Simulation summary

crystal & symmetry & case & functional & remark & result & experiment \\
\hline
orthorhombic ordered Mg0.5Zn0.5O & Pmn21 & iron substituting for zinc (Fe(Zn)), 1 of 8 replaced & DFT (PBE) & - & calculated largest gap near EF 1.014 eV; calculated E_gap (HOMO-LUMO) 0.000 eV & Mg0.5Zn0.5O (alloy, P63mc): band gap = 4.5 eV (film) \\
ScAlN2 & Pna21 & - & BLYP & - & calculated VBM–CBM gap 3.0 eV & - \\
diamond-cubic germanium & - & (001) face, 4.3 Å thick hydrogen-passivated film & RPBE & - & E_vac − E_CBM 3.3 eV & - \\
InGaN2 & R3m & (11-20) surface, 10.1 Å film & DFT (PBEsol) & - & IP 5.3 eV & - \\
WRuSi & P31m & neutral W vacancy, 27-atom cell & SCAN & doubtful: the average over energy may be far from the value at the Fermi level itself, and can even change the other way & DOS within ~0.4 eV of EF 0.741 states/eV per atom & - \\
cubic Cs2SnI6 (cesium hexaiodostannate(IV)) & Fm-3m & neutral tin self-interstitial (Sn(i)), 36-atom simulation cell & DFT (PBEsol) & doubtful & M_tot per cell 0.448 Bohr magnetons; largest atomic spin magnetic moment 0.061 Bohr magnetons & - \\
SnSSe & P3m1 & sheet, 5 layers & r2SCAN+rVV10 & - & calculated VBM–CBM gap 0.9 eV & SnSSe (alloy, P-3m1): band gap = 1.59 eV (nanostructure, diffuse reflectance) \\
2H-aluminum nitride & - & (10-10) face, film thickness 8.1 Å & DFT (PBE) & - & calculated smallest valence-to-conduction band gap at the same k-point 2.579 eV & bulk AlN (adamantine, P63mc): band gap = 6.2 eV (300 K) \\
tetragonal Ge2SiN4 & I-42d & neutral antisite germanium on the silicon sublattice (Ge(Si)), 28-atom simulation cell & PBE+D3(BJ) & - & calculated largest gap near EF 2.571 eV; calculated E_gap (HOMO-LUMO) 2.571 eV & - \\
trigonal MoSeTe & P-3m1 & 2D sheet, thickness of 2 layers & HSE06@PBE & - & E_vac − E_CBM 4.0 eV & - \\
trigonal PtSTe & P3m1 & (11-20) face, film thickness 7.7 Å & PET-OMat-S (machine-learned potential) & - & γ_surf 0.8 J/m^2 & - \\
orthorhombic Al2InP3 & Imm2 & (100) face, film thickness 7.9 Å & DFT-LDA & - & IP 5.8 eV & - \\
trigonal Te & P3121 & (0001) surface, 6.0 Å film & HSE06 hybrid DFT & - & calculated smallest valence-to-conduction band gap at the same k-point 1.247 eV & bulk Te (P3221): band gap = 0.33 eV \\
FeAsS & P21/c & (100) surface, 10.4 Å film & DFT (PBEsol) & doubtful: it includes the strain energy of another functional's geometry & γ_surf 1.5 J/m^2 & - \\
GaAl2N3 & Cm & neutral N vacancy (site 3 of 6), 36-atom cell & r2SCAN meta-GGA & - & M_tot per cell 0.999 Bohr magnetons; largest atomic spin magnetic moment 0.199 Bohr magnetons & - \\
monoclinic CuNiSe2S2 & P2/m & (110) face, film thickness 11.6 Å & DFT-LDA & - & DOS within ~0.2 eV of EF 0.593 states/eV per atom & - \\
Co2Rh & - & film with its surfaces parallel to the (001) planes, slab thickness ca. 12 Å, Miller indices {110} referred to the underlying cubic lattice & WC & - & DOS within ~0.2 eV of EF 1.476 states/eV per atom; spin polarisation in the vicinity of the Fermi level -31.69 %; largest atomic spin magnetic moment 1.791 Bohr magnetons & - \\
hexagonal WN (tungsten mononitride) & P63mc & oxygen substituting for nitrogen (O(N)), 1 of 18 replaced & r2SCAN meta-GGA & - & substitution energy E_sub -2.0 eV & - \\
monoclinic ordered K1.5Rb0.5FCl & Pm & - & DFT (PBE) & - & density ρ 2.211 g/cc; mean nearest-neighbour (NN) spacing 2.744 Å; lattice parameter along the a axis 6.010 Å; length of lattice vector b 5.959 Å; cell parameter along the c axis 6.535 Å; lattice parameter β (conventional cell) 90.06 degrees & - \\
Ga6Se3TeS2 & - & 2D sheet & r2SCAN meta-GGA & doubtful & IP 6.1 eV & - \\
trigonal ordered Ga0.75Al0.25P0.875As0.125 & P3m1 & neutral antisite phosphorus on the gallium sublattice (P(Ga)) (site 2 of 6), vs. pure elements, 48 atoms/cell & r2SCAN meta-GGA & - & E_f 3.1 eV & - \\
orthorhombic AlNi2Sb & Pmm2 & (110) face, film thickness 9.6 Å & DFT (PBE) & - & γ_surf 0.6 J/m^2 & - \\
BaZrAg2Sb4 & P4mm & W substituting for Zr, 1 in 4 & DFT (PBEsol) & - & DOS within ~0.4 eV of EF 0.415 states/eV per atom & - \\
white tin (tin) & - & (110) face, film thickness 12.6 Å & DFT (PBE) & - & DOS within ~0.2 eV of EF 0.612 states/eV per atom & - \\